1. zincblende zinc(II) sulfide (F-43m, #216): PET-OMat-S (machine-learned potential) mean phonon thermal conductivity κ_ph at a temperature of 300 K 33.93 W/m-K, average κ_L at 300 K (isotopically pure) 37.89 W/m-K [measured: thermal conductivity = 27 W/(m K) (cubic, single crystal, undoped)]
2. Ta1 V3 (Fm-3m, #225): DFT-PBE V/N 14.7 A^3/atom
3. hexagonal close-packed metallic lead: EAM (force field) structural energy difference ΔE relative to the fcc phase 1.04 meV atom⁻¹
4. rocksalt sodium bromide (Fm-3m, #225), -2% uniaxial strain along [001]: DFT-r2SCAN E_strained − E_unstrained 1.297 meV atom⁻¹, σ_uniaxial (tensile > 0) -0.990 GPa
5. Al1 Co2 Nb1 (P4/mmm, #123): DFT-PBEsol DOS near E_F (about ±0.2 eV) 0.715 states/eV per atom, average Fermi velocity 3.880 10⁵ m/s, VRH shear modulus G 99.67 GPa, polycrystalline Young's modulus (Hill) 258.2 GPa, C11 334.1 GPa, C12 135.7 GPa
6. ordered Sc0.5Al0.5N (R3m, #160), -0.5% uniaxial strain along [1-100]: SevenNet-0+D3(BJ) (machine-learned potential) V/N 12.2 A^3/atom
7. antifluorite rubidium sulphide: DFT-PBEsol average electron effective mass 0.33 m0
8. B2 ZrZn: PET-OMAD-S (machine-learned potential) compression modulus 111 GPa
9. hcp magnesium metal: DFT-PBE V/N 22.9 A^3/atom [measured: volume = 23.24 Å³/atom (diffraction)]
10. Ge1 Si1 V1 (I4mm, #107): DFT-PBEsol lowest zone-center optical phonon frequency (negative if imaginary) 219.8 cm^-1, phonon-limited basal-plane resistivity at 300 K 11.03 μΩ-cm, phonon-limited resistivity along the c axis at 300 K 14.53 μΩ-cm, electron-phonon mass enhancement parameter λ 0.228, 300 K electron mean free path 10.65 nm
11. O8 P2 Sc1 Y1 (I-4m2, #119): DFT-PBE V/N 11.6 A^3/atom
12. L12 NbZn3 (Pm-3m): DFT-PBEsol V/N 14.6 A^3/atom [measured: volume = 15.22 Å³/atom (diffraction)]
13. Cu1 Ge1 Li2 (F-43m, #216): rVV10 DOS near E_F (about ±0.2 eV) 0.273 states/eV per atom, average Fermi velocity 9.057 10⁵ m/s
14. sphalerite-type cadmium telluride: PET-OMAD-S (machine-learned potential) (remark: without LO-TO splitting) ω_max(Γ) 143 cm^-1 [measured: highest zone-centre phonon = 141 cm⁻¹ (Raman scattering)]
15. cesium hexafluorogermanate (Fm-3m, #225): DFT-r2SCAN E_f -3.02 eV/atom
16. Al2PSb (P-4m2), +1.2% uniaxial strain along [110]: DFT (LDA) V/N 24.0 A^3/atom